Compound	Space group	System	Theory	Remark	Electron affinity [eV]	experiment
rock-salt NaCl	Fm-3m	(001) surface, 14.0 Å film	SCAN	-	1.15	NaCl (Fm-3m): electron affinity 0.5 eV
tetragonal In$_2$CuAgS$_4$(100)	I$\bar{4}$, No. 82	thickness t = 5.6 Å	hybrid DFT (HSE06)	-	4.03	-
InGaN2	P3m1	(11-20) surface, 5.0 Å film	HSE06@PBE	-	4.50	-
rhombohedral Bi$_2$MnTe$_4$	R$\bar{3}$m, No. 166	2D slab, number of layers: 2	PBE+D3(BJ)	not the ground state	4.08	-
hexagonal NbSiC$_2$(11$\bar{2}$0)	P6$_3$mc, No. 186	thickness t = 6.4 Å	DFT (PBE)	-	3.63	-
monoclinic ordered Sn$_{0.5}$Ge$_{0.5}$SSe	P2/m, No. 10	2D slab, number of layers: 2	PBE+D3(BJ)	-	5.51	-
trigonal Si$_2$CGe(11$\bar{2}$0)	P3m1, No. 156	thickness t = 6.8 Å	DFT (r2SCAN)	-	4.37	-
antifluorite Li$_2$S(110)	Fm$\bar{3}$m, No. 225	thickness t = 8.1 Å	DFT (PBE)	-	1.80	-
orthorhombic Ga$_3$PAs$_2$(100)	Imm2, No. 44	thickness t = 8.0 Å	revPBE	-	3.71	-
KNaH2	-	(110) film, about 10 Å thick ({100} on the underlying cubic axes), with Ag for the outermost K	LAK	-	2.66	-
rhombohedral ordered SnS$_{0.5}$Te$_{0.5}$(11$\bar{2}$0)	R$\bar{3}$m, No. 166	thickness t = 4.3 Å	PW91	-	3.66	-
α-SnSe	-	2D slab, number of layers: 2	DFT (PBE)	-	3.47	SnSe (orthorhombic (GeS-type, Pnma)): electron affinity 4.03 eV ((100) face, photoemission plus optical absorption)